First-principles data

| Formula | Symmetry | Case | Method | Remark | Result | experimental value |
|---|---|---|---|---|---|---|
| orthorhombic ordered Zr$_{0.75}$Hf$_{0.25}$O$_{2}$ | Pmm2 | +2% [001] uniaxial strain | r²SCAN | - | d$_{max}$ from O to its first coordination shell 2.672 angstrom; average Poisson strain -0.199 % | - |
| tetragonal NaCoNbO$_{4}$ | P4$_{3}$22 | - | r²SCAN | - | magnetization M 0.00 μ_B/atom | - |
| HfZrGe2O8 | I-4m2 | - | r2SCAN+rVV10 | - | m$_{e}$* 0.51 m_e | - |
| rhombohedral ordered Sn$_{0.25}$Si$_{0.25}$Ge$_{0.5}$ | R3m | biaxially strained by +2.4% in the (0001) plane | MACE-MPA-0 (machine-learned potential) | - | strain energy per atom 9.339 meV per atom; average in-plane stress (tensile positive) 2.372 GPa | - |
| wurtzite zinc telluride | - | biaxially strained by -1.5% in the (0001) plane | PBEsol | doubtful | average high-frequency dielectric constant 8.770; isotropically averaged refractive index n(λ → ∞) 2.961 | unstrained ZnTe (cubic, F-43m): electronic permittivity 7.3 (300 K), refractive index 2.99 (at 633 nm) |
| cubic RhCo$_{3}$ | Pm-3m | - | rSCAN | - | magnetization M 1.71 μ_B/atom | - |
| orthorhombic titanium monoselenide | Pnma | +2.4% [100] uniaxial strain | SevenNet-0 (machine-learned potential) | - | strain energy per atom 2.079 meV per atom; longitudinal stress in uniaxial tension (+) or compression (−) 1.677 GPa | - |
| wurtzite indium(III) antimonide | - | - | LDA | - | bulk modulus K 46 GPa | InSb (F-43m): bulk modulus 46.5 GPa (300 K, from single-crystal elastic constants) |
| half-Heusler HfPtGe | F-43m | - | GW (G0W0 from PBE) | - | calculated min. direct gap 1.431 eV | - |
| RuAg | R-3m | - | MACE-MPA-0 (machine-learned potential) | - | enthalpy of formation 0.54 eV per atom | - |
| cubic Ca$_{3}$Pb | Pm-3m | uniaxial ε_[001] = +1.6%, ε$_{⊥}$ = 0 | AM05 | - | calculated band-gap energy 0.00 eV | - |
| HfSnTe₂Se₂ | C2 | - | PET-MAD-S 1.6+D3(BJ) (machine-learned potential) | - | atomic volume 34.6 Å³/atom | - |
| hexagonal silicon carbide | P6$_{3}$/mmc | - | PBE | doubtful: it includes the strain energy of another functional's geometry | energy difference ΔE with respect to the P63mc phase 783.2 meV per atom | - |
| cadmium(II) iodide | - | 2D slab, strained +4% along both in-plane axes | PBEsol | - | conduction band minimum below the vacuum level 3.95 eV | - |
| tetragonal Rb$_{3}$NbSe$_{4}$ | I-42m | - | PBE | - | a-axis length 7.371 angstrom; cell length c 13.74 angstrom; mass per unit volume 2.958 g/cm³; avg. NN distance r$_{NN}$ 2.793 angstrom | - |
| trigonal Pt$_{2}$Ga$_{3}$ | P-3m1 | - | MACE-MPA-0 (machine-learned potential) | - | enthalpy of formation -0.62 eV per atom | - |
| monoclinic InScO$_{3}$ | C2/m | at 5 GPa | PBEsol | - | atomic volume 12.2 Å³/atom | - |
| monoclinic Ti$_{3}$WSi$_{4}$ | Pm | - | r²SCAN | - | atomic volume 14.5 Å³/atom | - |
| Ce2InO2 | I4/mmm | - | SCAN | - | calculated band-gap energy 0.00 eV | - |
| RbPbI2Br | Pmmm | started as P21/m | LDA | doubtful: it includes the strain energy of another functional's geometry | energy difference ΔE with respect to the Pmmm phase -0.07 meV per atom | - |
| trigonal In$_{2}$BAlAs$_{4}$ | P3m1 | - | PBEsol | - | atomic volume 23.1 Å³/atom | - |
| monoclinic InGa$_{7}$Se$_{4}$S$_{4}$ | Cm | uniaxial ε_[010] = +2%, ε$_{⊥}$ = 0 | PBE+D3(BJ) | - | calculated band-gap energy 0.87 eV | - |
| CuPTe₂ | R3̄m | - | LDA (VWN) | - | mean density of states in a window of roughly ±0.2 eV centred on E$_{F}$ 0.362 states/eV per atom | - |
| cubic Sr$_{2}$GaBiO$_{6}$ | Fm-3m | - | PBEsol | - | bulk modulus K 141 GPa | - |
| tetragonal RbCdSb | P4/nmm | biaxially strained by -1.2% in the (001) plane | r²SCAN | - | a-axis length 4.872 angstrom; cell length c 8.616 angstrom; mass per unit volume 5.191 g/cm³; avg. NN distance r$_{NN}$ 3.205 angstrom; minimum distance from Cd to its nearest neighbors 2.976 angstrom; d$_{max}$ from Cd to its first coordination shell 2.976 angstrom | unstrained RbCdSb (P4/nmm): a = 4.823 Å (single crystal, 100 K, single-crystal X-ray diffraction) |
| trigonal ordered ZnS$_{0.5}$Te$_{0.5}$ | P3m1 | - | Stillinger-Weber (force field) | - | atomic volume 24.2 Å³/atom | - |
| hexagonal close-packed zinc | - | biaxially strained by +2.25% in the (11-20) plane | PBEsol | doubtful | strain energy per atom 7.365 meV per atom | - |
| monoclinic Ni$_{4}$Cd$_{3}$Si$_{3}$ | Pm | biaxially strained by +0.8% in the (100) plane | SevenNet-l3i5 (machine-learned potential) | - | atomic volume 15.2 Å³/atom | - |
| tetragonal BaPbZr$_{2}$O$_{6}$ | P4/mmm | - | PBEsol | doubtful: it includes the strain energy of another functional's geometry | enthalpy of formation -2.94 eV per atom | - |
| Hf2ZrSSe5 | P3m1 | +1% biaxial strain in the (0001) plane | PBE+D3(BJ) | - | atomic volume 24.2 Å³/atom | - |
| tetragonal NaBiTe$_{2}$ | I4$_{1}$/amd | strained +2.25% in shear between [110] and [001] | HSE06 | doubtful: the cells may differ in a second way, such as a distortion that only some of them made, so their differences needn't come from the stated change | calculated band-gap energy 0.93 eV | - |
| ScSbSeTe$_{2}$ | - | 2D slab | PBEsol | without LO-TO splitting | maximum zone-center phonon frequency (no LO-TO splitting) 252 cm^-1 | - |